First-principles data

NaTaN2 (R-3m), -2.4% (11-20) biaxial strain
functional: HSE06@PBE
computed band gap: 2.18 eV

zinc-blende AlP, (001) in-plane biaxial strain of +2.4%, no out-of-plane cell relaxation
functional: PBEsol+D3(BJ)
energy relative to the unstrained cell: 13.73 meV/atom
mean in-plane stress, positive in tension: 4.421 GPa

NaSbF6 (Fm-3m), ε = +3% along [111], all other strain components zero
functional: DFT (r2SCAN)
remark: doubtful
hole mass (harmonic mean over directions): 5.193 m_e

zinc-blende ZnS, +3% (001) biaxial strain
functional: DFT (PBE)
computed band gap: 1.98 eV
experiment: unstrained ZnS (sphalerite, F-43m): band gap 3.7 eV (0 K)

BaMg2SbAs (C2/m)
functional: PET-OMAD-S (machine-learned potential)
energy of formation: -0.85 eV/atom

V2TaNbC4 (P4/mmm)
functional: DFT (r2SCAN)
volume: 10.2 Å³/atom

C15 CaNi2 (Fd-3m), constrained to the YNi2 lattice
functional: DFT (r2SCAN)
density of states within about 0.2 eV of the Fermi level: 0.765 states/eV per atom
spin polarisation near the Fermi level: -18.88 %
largest spin moment on one atom: 0.251 μB

TaNbMo2 (P2/m)
functional: DFT (PBE)
volume: 16.9 Å³/atom

NaTl-type LiZn
functional: PBE+D4
volume: 14.1 Å³/atom
experiment: volume 15.14 Å³/atom (diffraction)

rock-salt ScS (Fm-3m), +1.6% uniaxial strain along [001]
functional: DFT (r2SCAN)
remark: doubtful
resistivity from phonons at 300 K (in the basal plane): 37.57 μΩ cm
experiment: unstrained ScS (Fm-3m): resistivity 20 μΩ cm (300 K)

GaBAs2 (R3m), +2.4% biaxial strain in the (0001) plane, other dimensions held
functional: DFT (r2SCAN)
mean distance to the nearest neighbour: 2.204 Å
shortest distance from As to its first shell of neighbours: 2.077 Å
longest distance from As to its first shell of neighbours: 2.456 Å

SrCaCd4P4 (C2/m)
functional: DFT (PBEsol)
remark: doubtful
static permittivity: 21.7